Computed values

anatase hafnium oxide (I41/amd, no. 141) | SevenNet-0 (machine-learned potential) (remark: without LO-TO splitting) | maximum zone-center phonon frequency (no LO-TO splitting) 604 cm-1 [measured: HfO2 (P21/c): highest zone-centre phonon 773 cm⁻¹ (Raman scattering)]
A7 antimony, initially R-3m | LDA (remark: doubtful: it includes the strain energy of another functional's geometry) | total-energy difference E − E_Pm-3m -12.22 meV atom⁻¹
CN4Ti5 (I4/m, no. 87), in the Hf5CN4 lattice | SCAN | electronic DOS in a window of about ±0.2 eV centered on the Fermi energy 0.420 states/eV per atom
SnZrO3 (P4mm) | PBEsol | volume 14.2 Å³ per atom
O6ScY3 (R3, no. 146), (10-10) biaxial strain, ε = +1% | PET-OMAD-S (machine-learned potential) | volume 13.7 Å³ per atom
O8Si3Sn (C2, no. 5) | SevenNet-0+D3(BJ) (machine-learned potential) | enthalpy of formation -2.48 eV per atom
barium sulfite (P21/m, no. 11), in the PbSO3 lattice | PBEsol | avg. NN distance r_NN 1.759 Å | mean bond length between the Ba site and its 9 nearest neighbours 2.732 Å
kotulskite (palladium monotelluride) (P63/mmc, no. 194) | PBEsol | volume 21.0 Å³ per atom [measured: volume 21.17 Å³/atom (diffraction)]
CaMgGe (F-43m) | PBE | volume 26.1 Å³ per atom
antimony trisulfide, ultrathin sheet, in the Sb2Se3 lattice | HSE06@PBE | theoretical direct gap E_g,dir 1.405 eV
Y3GaP4 (Pm-3m), on the lattice of Y3InP4 | MS2 (remark: doubtful) | electronic DOS in a window of about ±0.2 eV centered on the Fermi energy 0.252 states/eV per atom
B2 WMo (Pm-3m), -1.5% uniaxial strain along [111] | LDA (VWN) | electronic DOS in a window of about ±0.2 eV centered on the Fermi energy 0.538 states/eV per atom
Ag2InO5V (P4mm, no. 99) | PW91 (remark: doubtful) | electronic DOS in a window of about ±0.2 eV centered on the Fermi energy 0.225 states/eV per atom
L12 AuFe3 | PBEsol | elastic tensor component C44 122.0 GPa | maximum local spin moment 2.533 μ_B | Hill-averaged Poisson ratio 0.326 | aggregate compressional wave velocity V_P 5.092 km/s | shear sound speed (polycrystalline) 2.586 km/s | Debye temperature from elastic wave velocities 369.9 K
S3SnTeTi (P3m1, no. 156), (0001) biaxial strain, ε = +0.5% | PBE+D3(BJ) | unit-cell parameter a 3.624 Å | unit cell dimension c 11.92 Å | volumetric mass density 4.779 g/cm^3 | avg. NN distance r_NN 2.554 Å | d_min(Sn–first shell) 2.570 Å | maximum first-shell Sn–neighbour separation r_max 2.574 Å
Br3N3Ni2Sc2 (P-6m2, no. 187), in the Sc2Ni2N3Cl3 lattice | LDA | electronic DOS in a window of about ±0.2 eV centered on the Fermi energy 0.323 states/eV per atom | spin polarization around the Fermi energy 38.45 % | maximum local spin moment 1.047 μ_B
TaMo (Cmmm) | EAM (force field) | volume 16.6 Å³ per atom
PbS2Sn (Pmn21, no. 31) | r2SCAN+rVV10 | theoretical bandgap 1.28 eV [measured: PbS2Sn (Pnma): optical gap 1.05 eV]
β-TaNO (P21/c) | TPSS (remark: doubtful: it includes the strain energy of another functional's geometry) | enthalpy of formation -1.92 eV per atom
As2F12KRb (P-1, no. 2), (001) biaxial strain, ε = -1.6% | PBEsol | theoretical direct gap E_g,dir 5.377 eV
AgNiS2Se2 (P2/m, no. 10) | PET-OMat-S (machine-learned potential) | Hill-averaged shear modulus G_H 15.07 GPa | VRH-averaged elastic modulus E 42.26 GPa
K2TaNbO6 (R3m), +1.5% biaxial strain in the (0001) plane | PBE0@PBE | theoretical bandgap 4.90 eV [measured: unstrained KTa0.5Nb0.5O3 (alloy): band gap 3.6 eV]
Cd2SeTe2Zn (Imm2, no. 44), biaxially strained by +3% in the (100) plane, cell otherwise fixed | PBEsol | theoretical bandgap 0.23 eV
AlGa7P8 (P3m1, no. 156) | MACE-MPA-0 (machine-learned potential) | enthalpy of formation -0.45 eV per atom
Hg4S3Te (I-42m, no. 121), (001) biaxial strain, ε = +2.4% | r2SCAN | volume 28.6 Å³ per atom
HfNiSi4 (R-3m) | MACE-MPA-0 (machine-learned potential) | wavenumber of the lowest-lying optical phonon at the Brillouin zone centre (negative if imaginary) 96.24 cm-1
PdPt3Ge2Si2 (Pm), -2.4% biaxial strain in the (001) plane | LDA | electronic DOS in a window of about ±0.2 eV centered on the Fermi energy 0.289 states/eV per atom
Cs2TiF6 (P-3m1), -1.2% uniaxial strain along [1-100] | LDA | volume 16.7 Å³ per atom [measured: unstrained Cs2TiF6 (P-3m1): volume 18.59 Å³/atom (295 K, diffraction)]
CGa2S (R3m, no. 160) | HSE06 | theoretical direct gap E_g,dir 2.325 eV
CdCo3O4 (P3m1, no. 156) | SevenNet-l3i5 (machine-learned potential) | volume 13.2 Å³ per atom
cubic barium fluoride (Fm-3m, no. 225), (110) biaxial strain, ε = -1% | PW91 | wavenumber of the lowest-lying optical phonon at the Brillouin zone centre (negative if imaginary) 171.2 cm-1
In2SeS (P-3m1), P3m1 order with 0% unlike pairs | PBEsol0 | theoretical bandgap 1.83 eV